Computed values

| Crystal | Symmetry | Case | Theory | Theoretical band gap [eV] | experiment |
|---|---|---|---|---|---|
| SnSSe | P3m1 | - | DFT-HSE06 | 0.99 | SnSSe (alloy, P-3m1): band gap = 1.59 eV (nanostructure, diffuse reflectance) |
| Ga2AlBN4 | Pm | -3% biaxial strain in the (001) plane | GW (G₀W₀@PBE) | 3.36 | - |